Relaxed structures from a DFT study of AlSb (F-43m) with Zn on 6.25% of the Al sites (1.1×10²¹ cm⁻³); periodic array of neutral dopants, at the undoped r2SCAN+rVV10 lattice

They can include metastable forms, forms that only their symmetry keeps from distorting, and reference structures, such as a clean host or a free molecule. Many lattices were held, and may come from another functional.

A doped cell (Al15ZnSb16), relaxed in r2SCAN on the undoped crystal's lattice:
{"group": "I-43m", "cell": {"a": 12.316}, "sites": [["Al", "6b", 0, 0, 0.5], ["Al", "24g", 0.0015, 0.2491, 0.2491], ["Sb", "8c", 0.1232, 0.1232, 0.1232], ["Sb", "24g", 0.1249, 0.1249, 0.6255], ["Zn", "2a", 0, 0, 0]]}
